According to optB86b-vdW, cubic intermetallic ScPdAg4 in F-43m has a density of states within about 0.2 eV of the Fermi level of 0.700 states/eV per atom.

At the PET-OMat-S (machine-learned potential) level, rhombohedral Zn7S3SeTe3 in R3m shows an elastic constant C44 of 21.91 GPa, a Poisson's ratio (Hill average) of 0.291, a longitudinal speed of sound in a polycrystal of 4.190 km/s, a transverse speed of sound in a polycrystal of 2.276 km/s and an elastic Debye temperature of 260.0 K.

According to LDA, rhombohedral NaOsF6 (sodium osmium fluoride) in R-3m has a hole mass (harmonic mean over directions) of 4.486 m_e and a largest spin moment on one atom of 2.015 μB.

At the r²SCAN level, orthorhombic ordered Cd0.25Zn0.75Te0.75Se0.25 in Pmm2 (remark: doubtful) shows a hole mass (harmonic mean over directions) of 0.494 m_e.

According to HSE, Ba3SnS4O in R3m has a theoretical smallest direct gap of 3.455 eV.

According to r²SCAN, BeZn2S3 in Imm2 (at 3 GPa) has a lattice constant a of 3.631 Å, a lattice constant b of 10.92 Å, a lattice constant c of 5.186 Å, a density of 3.811 g/cm³, a mean distance to the nearest neighbour of 2.162 Å and a shortest distance from Be to its first shell of neighbours of 2.082 Å.

At the WC level, orthorhombic Ca4SeSF4 in Cmmm shows a volume of 16.6 Å³ per atom.

According to r²SCAN, orthorhombic Pd2Co5NiGe4 (palladium cobalt nickel germanide) in Fmm2 (remark: doubtful) has a lowest optical phonon at the zone centre (negative if imaginary) of 68.43 cm⁻¹.

At the LDA level, rhombohedral K2TlAsF6 in R3 shows an electron effective mass of 0.98 electron masses.

At the GGA-PBEsol level, tetragonal CuInGeS4 in I-4 shows a formation energy of -0.46 eV per atom.

According to GGA-PBEsol, LaIr2B2N in I4/mmm has a formation energy of -1.00 eV per atom.

At the MACE-MPA-0 (machine-learned potential) level, tetragonal BePbN2 (beryllium lead nitride) in I-42d shows a lowest optical phonon at the zone centre (negative if imaginary) of 100.2 cm⁻¹.

At the r²SCAN level, monoclinic ordered Mg0.5Zn0.5S in Cm shows a density of 3.027 g/cm³, a mean distance to the nearest neighbour of 2.365 Å, a lattice constant a of 12.96 Å, a lattice constant b of 3.900 Å, a lattice constant c of 6.781 Å and a β of the conventional cell of 99.90 °.

At the LDA level, tetragonal RbLiZnS2 (rubidium lithium zinc sulfide) in I-4m2 shows a formation energy of -1.25 eV per atom.

At the GGA-PBEsol level, triclinic Bi2In2S5O in P1 ((010)-plane biaxial strain: -0.75%) (remark: without LO-TO splitting) shows a highest zone-center phonon of 465 cm⁻¹.

According to rev-vdW-DF2, cubic zirconium carbide (-1% axial strain in the [111] direction) has a density of states within about 0.2 eV of the Fermi level of 0.151 states/eV per atom, a mean Fermi velocity of 5.509 10⁵ m/s, an energy relative to the unstrained cell of 1.557 meV/atom and a uniaxial stress, positive in tension of -3.859 GPa.

According to HSE, monoclinic RuAsTe in P21/c (+1.8% [100]/[010] shear strain) (remark: without LO-TO splitting) has a highest zone-center phonon of 314 cm⁻¹.

According to r²SCAN, monoclinic PbZn3TeSe2S in Pm has a formation energy of -0.65 eV per atom.

At the OFR2 level, parascandolaite (potassium magnesium fluoride) (+3.38% [001]/[110] shear strain) shows an energy relative to the unstrained cell of 2.176 meV/atom and a shear stress of 1.660 GPa.

According to PET-OMAD-S (machine-learned potential), AlN in Fm-3m (-0.8% uniaxial strain along [111]) has a volume of 8.2 Å³ per atom. Experimentally, unstrained AlN (P63mc) has a volume of 10.43 Å³/atom (diffraction).

At the MACE-MPA-0 (machine-learned potential) level, orthorhombic Na2CdHfSe2Te2 in Fmm2 (remark: without LO-TO splitting) shows a highest zone-center phonon of 211 cm⁻¹.

At the GGA-PBEsol level, rhombohedral ordered Zn0.5Mg0.5Se0.25Te0.75 in R3m (remark: without LO-TO splitting) shows a highest zone-center phonon of 288 cm⁻¹.

According to GGA-PBEsol, PtNi5 in P-6m2 (+0.75% biaxial strain in the (0001) plane) has a strain normal to the (0001) plane of -0.655 %.

According to B1WC, chalcopyrite cadmium germanium arsenide in I-42d (+3% axial strain in the [110] direction) (remark: doubtful) has a theoretical band gap of 0.42 eV. When unstrained CdGeAs2 (I-42d) is measured, the band gap is 0.53 eV.